Ba2Mg(PO4)2 (P21/c): calculated and measured properties

### Volume
| source | value | notes |
|---|---|---|
| r²SCAN | 14.65 Å³/atom | calculated |
| expt. | 14.52 Å³/atom | 293 K, diffraction |